First-principles data

WPBr (#187)
functional: PBE+D3(BJ)
V/N: 17.8 Å³/atom

MgCdZn2S4 (P3m1), +0.75% biaxial strain in the (0001) plane
functional: r2SCAN meta-GGA
V/N: 21.9 Å³/atom

ThMoB4 (#65)
functional: r2SCAN meta-GGA
V/N: 11.4 Å³/atom
experimental value: volume 11.35 Å³/atom (diffraction)

K2TaVO6 (Fm-3m)
functional: PET-OMAD-S (machine-learned potential)
V/N: 11.7 Å³/atom